First-principles data

At the r²SCAN+SOC level, L10 NiPt (+2.4% biaxial strain in (100), no Poisson relaxation) shows a near-Fermi-level density of states (DOS, window half-width ≈ 0.2 eV) of 1.070 states/eV per atom, a maximum spin magnetic moment on a single atom of 0.920 μ_B and a maximum magnitude of the site-projected orbital moment of 0.069 μ_B. In the lab, unstrained Ni0.5Pt0.5 (alloy, Fm-3m) shows an ordered moment of 0.28 μB (for Ni, magnetic diffuse neutron scattering).

According to r2SCAN, VRh in Cmmm, #65 (under uniaxial strain of -0.75% in the [010] direction) has a near-Fermi-level density of states (DOS, window half-width ≈ 0.2 eV) of 0.613 states/eV per atom, a ⟨v$_{F}$⟩ of 3.064 10⁵ m/s, a strain energy per atom of 0.678 meV/atom and a uniaxial stress (tension positive) of -1.866 GPa.

According to vdW-DF, nickel trialuminide in Pmmm, #47 (biaxially strained by +0.8% in the (001) plane) has a near-Fermi-level density of states (DOS, window half-width ≈ 0.2 eV) of 0.440 states/eV per atom and a ⟨v$_{F}$⟩ of 7.371 10⁵ m/s.

According to LDA, Ir$_{7}$Al$_{3}$ in C2/m, #12 has a near-Fermi-level density of states (DOS, window half-width ≈ 0.2 eV) of 0.555 states/eV per atom.

According to BLYP, InScPt$_{2}$Ga$_{2}$ in P$\bar{3}$m1, #164 has a near-Fermi-level density of states (DOS, window half-width ≈ 0.2 eV) of 0.467 states/eV per atom.

At the WC level, IrCuAl$_{2}$ in Cmme, #67 (under uniaxial strain of -2.4% in the [010] direction) shows a near-Fermi-level density of states (DOS, window half-width ≈ 0.2 eV) of 0.088 states/eV per atom.

At the LDA level, Ag$_{3}$Au$_{3}$O$_{4}$ in R$\bar{3}$m, #166 (+3.6% strain along the [0001] axis, no transverse cell relaxation) shows a near-Fermi-level density of states (DOS, window half-width ≈ 0.2 eV) of 0.751 states/eV per atom.

According to AM05, V6GeGa in Pm-3 (at 6 GPa) has a near-Fermi-level density of states (DOS, window half-width ≈ 0.2 eV) of 1.692 states/eV per atom and a maximum spin magnetic moment on a single atom of 0.000 μ_B.